Computed values

CuZn<sub>2</sub>O<sub>3</sub> (Cm) / GGA-PBEsol / mass density 5.762 g/cm³ / nearest-neighbor distance averaged over all atoms 1.950 Å / cell length a 11.86 Å / b-axis lattice constant 3.201 Å / cell parameter along the c axis 7.637 Å / β (conventional cell) 105.6 °
InGa3Sb3As (Amm2) / r²SCAN / mass density 5.482 g/cm³ / nearest-neighbor distance averaged over all atoms 2.620 Å / cell length a 4.338 Å / b-axis lattice constant 8.685 Å / cell parameter along the c axis 12.29 Å / average distance from the Sb site to its 4 nearest neighbors 2.690 Å
Si3CO8 (C2) / GGA-PBEsol / mass density 2.640 g/cm³ / nearest-neighbor distance averaged over all atoms 1.524 Å / cell length a 6.578 Å / b-axis lattice constant 6.567 Å / cell parameter along the c axis 6.529 Å / β (conventional cell) 90.35 °
NaVO<sub>2</sub>S (P4/mmm) / GGA-PBEsol / mass density 3.519 g/cm³ / nearest-neighbor distance averaged over all atoms 2.108 Å / cell length a 3.697 Å / cell parameter along the c axis 4.764 Å / average distance from the V site to its 4 nearest neighbors 1.849 Å
B2 RuAl (Pm-3m), -3% uniaxial strain along [001] / GGA-PBEsol / mass density 8.153 g/cm³ / nearest-neighbor distance averaged over all atoms 2.569 Å / minimum first-shell distance around Ru 2.569 Å / longest Ru bond length in the first coordination shell 2.569 Å / mean strain normal to the load axis 0.989 %; vs experiment: unstrained RuAl (CsCl type (B2), Pm-3m): density = 7.87 g/cm³ (theoretical density)
SbTe<sub>4</sub> (P4/mcc) / GGA-PBEsol / mass density 6.760 g/cm³ / nearest-neighbor distance averaged over all atoms 2.932 Å / cell length a 6.362 Å / cell parameter along the c axis 7.672 Å / average distance from the Sb site to its 8 nearest neighbors 3.194 Å
CaCd<sub>2</sub> (I4/mmm) / GGA-PBEsol / mass density 6.020 g/cm³ / nearest-neighbor distance averaged over all atoms 3.069 Å / cell length a 3.620 Å / cell parameter along the c axis 11.15 Å / average distance from the Cd site to its 13 nearest neighbors 3.306 Å
TaSSe (P-6m2) / PBE+D3(BJ) / mass density 8.026 g/cm³ / nearest-neighbor distance averaged over all atoms 2.532 Å / cell length a 3.360 Å / cell parameter along the c axis 12.36 Å / average distance from the Ta site to its 6 nearest neighbors 2.532 Å
SrCd<sub>2</sub>As<sub>2</sub> (P-3m1) / GGA-PBEsol / mass density 6.109 g/cm³ / nearest-neighbor distance averaged over all atoms 2.798 Å / cell length a 4.443 Å / cell parameter along the c axis 7.349 Å / average distance from the Cd site to its 4 nearest neighbors 2.737 Å; vs experiment: a = 4.46, c = 7.42 Å
MgCu2-type ZrW<sub>2</sub>, biaxially strained by +2.25% in the (001) plane / GGA-PBE / mass density 13.34 g/cm³ / nearest-neighbor distance averaged over all atoms 2.844 Å / minimum first-shell distance around W 2.704 Å / longest W bond length in the first coordination shell 2.765 Å / out-of-plane strain normal to (001) -2.318 %; vs experiment: unstrained ZrW2 (Cu2Mg type, Fd-3m): density = 14.31 g/cm³
InB<sub>2</sub>Sb<sub>3</sub> (Fmm2) / rev-vdW-DF2 / mass density 6.383 g/cm³ / nearest-neighbor distance averaged over all atoms 2.421 Å / cell length a 5.705 Å / b-axis lattice constant 14.88 Å / cell parameter along the c axis 6.151 Å / average distance from the Sb site to its 2 nearest neighbors 2.367 Å
L11 PtCu (R-3m) / GGA-PBEsol / mass density 15.95 g/cm³ / nearest-neighbor distance averaged over all atoms 2.638 Å / cell length a 2.704 Å / cell parameter along the c axis 12.76 Å / average distance from the Cu site to its 12 nearest neighbors 2.671 Å; vs experiment: a = 2.7, c = 12.9 Å (L1_1 (rhombohedral, ordered)); PtCu (hongshiite, R-3m): density = 15.75 g/cm³
InNaO (P4/mmm) / GGA-PBEsol / mass density 5.127 g/cm³ / nearest-neighbor distance averaged over all atoms 2.271 Å / cell length a 3.347 Å / cell parameter along the c axis 4.446 Å / average distance from the Na site to its 4 nearest neighbors 2.367 Å
L12 VPd<sub>3</sub> / GGA-PBE (remark: not the ground state) / mass density 10.39 g/cm³ / nearest-neighbor distance averaged over all atoms 2.756 Å / cell length a 3.897 Å / average distance from the Pd site to its 12 nearest neighbors 2.756 Å
InAlPAs (Pm) / LDA / mass density 4.359 g/cm³ / nearest-neighbor distance averaged over all atoms 2.431 Å / cell length a 7.022 Å / b-axis lattice constant 4.058 Å / cell parameter along the c axis 7.024 Å / β (conventional cell) 109.4 °
Li<sub>2</sub>PdSe<sub>2</sub> (Immm) / GGA-PBE / mass density 4.282 g/cm³ / nearest-neighbor distance averaged over all atoms 2.504 Å / cell length a 3.757 Å / b-axis lattice constant 4.909 Å / cell parameter along the c axis 11.70 Å / average distance from the Se site to its 6 nearest neighbors 2.582 Å